ZrMo2O8 (C2/m) (+1.6% uniaxial strain along [001]) was studied in TASK, where its hole mass (harmonic mean over directions) equals 2.518 m_e.

Within rVV10, C10H10Br2N2Pd (C2/m) (-1% biaxial strain in the (100) plane) (remark: doubtful) is found to have a hole mass (harmonic mean over directions) of 3.455 m_e.

Within HSE06, vacancy-ordered double perovskite Cs2TeBr6 (Fm-3m) (-0.75% uniaxial strain along [001]) (remark: doubtful) is found to have a hole mass (harmonic mean over directions) of 1.963 m_e.

Within r2SCAN+rVV10, CS2 (P42/mnm) (+0.75% biaxial strain in the (001) plane) (remark: doubtful) is found to have a hole mass (harmonic mean over directions) of 1.212 m_e.

K2CuCl3 (I4/mmm) was studied in LDA, where its hole mass (harmonic mean over directions) equals 2.820 m_e.

K4Pt2Te3Se (Cm) (+0.8% biaxial strain in the (100) plane) was studied in r2SCAN, where its hole mass (harmonic mean over directions) equals 1.425 m_e, its energy relative to the unstrained cell equals 0.793 meV/atom and its mean in-plane stress, positive in tension equals 0.524 GPa.

C5H3At2N (Fmm2) was studied in r2SCAN+rVV10, where its hole mass (harmonic mean over directions) equals 0.906 m_e.

Within HLE16, Lu6TeO12 (R-3) is found to have a hole mass (harmonic mean over directions) of 2.581 m_e.

tetragonal KNbO3 (+1.8% shear strain between [110] and [001]) was studied in HSE06 (remark: doubtful), where its hole mass (harmonic mean over directions) equals 1.422 m_e.

Within r2SCAN+rVV10, Sr2YBiO2Te3 (Cm) is found to have a hole mass (harmonic mean over directions) of 0.575 m_e.

ordered Mg0.75Cd0.25F2 (Cmmm) (+3% biaxial strain in the (100) plane) was studied in PBEsol (remark: doubtful), where its hole mass (harmonic mean over directions) equals 1.865 m_e.

LiAgAlInS4 (I-4) (+0.75% shear strain between [001] and [100]) was studied in SG4 (remark: doubtful), where its hole mass (harmonic mean over directions) equals 1.526 m_e.

K2MnS2 (Ibam) (+1.5% uniaxial strain along [100], other dimensions held) was studied in r2SCAN, where its hole mass (harmonic mean over directions) equals 1.145 m_e, its largest spin moment on one atom equals 4.348 μB, its energy relative to the unstrained cell equals 0.587 meV/atom and its uniaxial stress, positive in tension equals 0.533 GPa. In the lab, unstrained K2MnS2 (orthorhombic K2MnS2 type, Ibam) shows an ordered moment of 2.279 μB (single crystal, for Mn, 4 K, single-crystal neutron diffraction).

HfO2 (P4_2/nmc) (-1.6% uniaxial strain along [110]) was studied in PBEsol (remark: doubtful), where its hole mass (harmonic mean over directions) equals 1.086 m_e.

ZnGaAlS4 (I-4) (-2.4% biaxial strain in the (001) plane) was studied in r2SCAN (remark: doubtful), where its hole mass (harmonic mean over directions) equals 0.586 m_e.

Within PBEsol, K4CuAgSbBi (Cm) (+0.5% uniaxial strain along [001]) is found to have a hole mass (harmonic mean over directions) of 1.298 m_e, an energy relative to the unstrained cell of 0.027 meV/atom and a uniaxial stress, positive in tension of 0.091 GPa.

C4H4N8 (P2_1/c) (at 1 GPa) was studied in HSE06+D3 (remark: doubtful), where its hole mass (harmonic mean over directions) equals 3.072 m_e.

3R-MoS2 (R3m) (+1.5% shear strain between [1-100] and [0001]) was studied in non-SCC DFTB+LJ (tight binding), where its hole mass (harmonic mean over directions) equals 0.738 m_e. Measurements on unstrained MoS2 (2H, P63/mmc) find a hole mass of 0.8 m_e (in the basal plane, 20 K, ARPES).

Within r2SCAN+rVV10, Sr2Ca2Sb2S (I4/mmm) is found to have a hole mass (harmonic mean over directions) of 0.400 m_e.

PbZnSeTe (P3m1) was studied in r2SCAN, where its hole mass (harmonic mean over directions) equals 0.406 m_e.

Within LDA, PbBeZn2S4 (P3m1) (on the lattice of PbBeZn2Se4) is found to have a hole mass (harmonic mean over directions) of 0.497 m_e.

Within PBEsol, ZnHfO3 (R-3) (remark: doubtful) is found to have a hole mass (harmonic mean over directions) of 1.607 m_e.

Within r2SCAN, HfTi3O8 (Immm) (+1.6% uniaxial strain along [100]) is found to have a hole mass (harmonic mean over directions) of 2.018 m_e, an energy relative to the unstrained cell of 3.389 meV/atom and a uniaxial stress, positive in tension of 6.149 GPa.

VSnIrS6 (Cm) was studied in r2SCAN+D3(BJ) (remark: doubtful: the gap is so narrow that the bands may be inverted), where its hole mass (harmonic mean over directions) equals 0.525 m_e.